Computed values

Task: estimate the r²SCAN result for AgCd (Pm-3m).
Answer: volume 19 A^3/atom
Experiment gives AgCd (Pm-3m) a volume of 18.46 Å³/atom (diffraction).

Task: estimate the PBE+D3(BJ) result for monoclinic TaWMo₂Se₈ (Cm, monoclinic) (uniaxially strained by +2.25% along [001]).
Answer: a-axis length 25.85 angstrom, unit-cell edge length b 3.303 angstrom, unit-cell edge length c 5.883 angstrom, calculated density 8.069 g/cc, average nearest-neighbor distance 2.545 angstrom and shortest center-to-vertex distance in the Mo coordination polyhedron 2.537 angstrom